Computed values

Zn4Si2O7(OH)2·H2O (Imm2) / B3LYP / mean atomic volume: 12 Å³/atom; vs expt.: volume = 11.48 Å³/atom (diffraction)
chalcopyrite AlCuS2 / PBE+D3 / E_form: -0.8 eV atom⁻¹